CCu₃S [No. 38] was studied in r2SCAN, where its density of states within about 0.2 eV of the Fermi level equals 0.493 states/eV per atom. C₂MoSi [No. 186] (biaxial ε∥ = +1%, (0001) plane) was studied in PBE, where its density of states within about 0.2 eV of the Fermi level equals 0.338 states/eV per atom. Within r2SCAN, LaScB2Se6 [R-3] (on the lattice of LaScB2S6) is found to have a mean distance to the nearest neighbour of 2.065 Å and a mean distance from the Se site to its first shell of neighbours of 1.902 Å. K6TaNbO16 [C2] (-1% biaxial strain in the (001) plane) was studied in PBE (remark: doubtful), where its hole mass (harmonic mean over directions) equals 4.211 m_e. GaN₃ScY [No. 44] was studied in SevenNet-0 (machine-learned potential) (remark: without LO-TO splitting), where its highest zone-center phonon frequency equals 567 cm-1. C [Fd-3m] (+1.5% biaxial strain in the (001) plane) was studied in GFN1-xTB (tight binding) (remark: without LO-TO splitting), where its highest zone-center phonon frequency equals 1295 cm-1. In the lab, unstrained C (diamond, Fd-3m) shows a highest zone-centre phonon of 1332.3 cm⁻¹ (Raman). CFKO₃Sr [No. 187] (biaxial ε∥ = +1%, (0001) plane) was studied in PBEsol (remark: doubtful), where its hole mass (harmonic mean over directions) equals 1.764 m_e. N₃PSn [No. 38] was studied in LDA, where its volume equals 14 Å³/atom. cubic AlCs₃F₆ (under uniaxial strain of +2% in the [111] direction) was studied in PBEsol, where its volume equals 20 Å³/atom. Experiment gives unstrained AlCs3F6 (Fm-3m) a volume of 20.26 Å³/atom (diffraction). Within vdW-DF2, SiO2 [Pna21] (-3% biaxial strain in the (001) plane) (remark: doubtful) is found to have a hole mass (harmonic mean over directions) of 4.913 m_e. shandite Ni₃S₂Sn₂ (biaxial ε∥ = -0.5%, (101̄0) plane) was studied in PBEsol, where its density of states within about 0.2 eV of the Fermi level equals 0.498 states/eV per atom, its energy relative to the unstrained cell equals 0.425 meV/atom and its mean in-plane stress, positive in tension equals -0.828 GPa. ZrPtAs2Cl2 [P2/m] (at 6 GPa) was studied in PBE+D3(BJ), where its density of states within about 0.2 eV of the Fermi level equals 0.328 states/eV per atom. ordered Ge₀.₅Si₀.₅O₂ [No. 141] was studied in WC, where its volume equals 9 Å³/atom. Within GFN1-xTB (tight binding), C₃Ge₁₃ [No. 8] (remark: doubtful: it relaxed to a cell whose proportions differ from the given one's by over 8%) is found to have a volume of 20 Å³/atom. ordered W₀.₁₂₅Mo₀.₈₇₅N [No. 156] was studied in PBEsol, where its lattice constant a equals 5.690 Å, its lattice constant c equals 5.631 Å, its density equals 10.18 g/cm³ and its mean distance to the nearest neighbour equals 2.134 Å. Within r2SCAN, Au [Fm-3m] is found to have a volume of 18 Å³/atom. In the lab, it shows a volume of 16.88 Å³/atom (293 K, diffraction). C₅Si₄Ta [No. 160] was studied in LDA, where its formation energy equals -0.1 eV/atom. wolframite-type MgWO4 [P2/c] (-0.8% biaxial strain in the (100) plane) was studied in PBEsol, where its mean electron effective mass equals 2.22 m_e. AgLuS₂ [No. 166] was studied in PBEsol, where its mean electron effective mass equals 0.57 m_e. N₂TaV [No. 174] (under uniaxial strain of -0.75% in the [11̄00] direction) was studied in PBEsol, where its energy relative to the unstrained cell equals 0.822 meV/atom and its uniaxial stress, positive in tension equals -3.180 GPa. ReS₈TiW₂ [No. 156] (under uniaxial strain of -1% in the [112̄0] direction) was studied in PBE+D3(BJ), where its volume equals 17 Å³/atom. RuRhAl2 [P4/mmm] was studied in PET-OMat-S (machine-learned potential), where its volume equals 13 Å³/atom. Pt3NiGeSi3 [Pm] (+1.5% shear strain between [001] and [010]) was studied in PBEsol, where its density of states within about 0.2 eV of the Fermi level equals 0.281 states/eV per atom, its energy relative to the unstrained cell equals 0.848 meV/atom and its shear stress equals 1.238 GPa. ordered Mg₀.₅Zn₀.₅Si₂O₅ [No. 38] was studied in PBEsol (remark: doubtful: it includes the strain energy of another functional's geometry), where its formation energy equals -2.5 eV/atom. Within PBEsol, B11 AgZr [No. 129] is found to have a density of states within about 0.2 eV of the Fermi level of 0.560 states/eV per atom and a mean Fermi velocity of 4.784 10⁵ m/s. Within r2SCAN, zinc-blende Si₀.₅Ge₀.₅ is found to have a volume of 21 Å³/atom. Within PET-OMAD-S (machine-learned potential), ordered GaP₀.₂₅As₀.₇₅ [No. 42] is found to have an energy relative to the Pmm2 order of -1.048 meV/atom. BaO₆PbTi₂ [No. 25] (biaxial ε∥ = +3%, (001) plane) was studied in PBEsol, where its longest distance from Ba to its first shell of neighbours equals 2.915 Å and its strain normal to the (001) plane equals -3.712 %. Within rev-vdW-DF2, HgO₆SW [No. 113] is found to have a density of 6.809 g/cm³, a mean distance to the nearest neighbour of 1.771 Å, a lattice constant a of 5.477 Å, a lattice constant c of 8.334 Å and a mean distance from the S site to its 4 nearest neighbours of 1.963 Å. In2CS [P3m1] (+2% biaxial strain in the (0001) plane) was studied in PBEsol, where its energy relative to the unstrained cell equals 8.543 meV/atom and its mean in-plane stress, positive in tension equals 3.297 GPa. Within r2SCAN+D3(BJ), ordered WS₀.₇₅Se₁.₂₅ [No. 8] (ordered Cm structure with 55% unlike-atom pairs) is found to have a density of 8.654 g/cm³, a mean distance to the nearest neighbour of 2.455 Å, a lattice constant a of 26.32 Å, a lattice constant b of 3.250 Å, a lattice constant c of 5.620 Å and a β of the conventional cell of 101.7 °. AsBr₂RbSn₂ [No. 187] (+0.75% shear deformation between [11̄00] and [112̄0]) was studied in HSE06 (remark: doubtful: the step to a band edge, which was taken from another method's bands, may not hold here), where its calculated band gap equals 0.0 eV.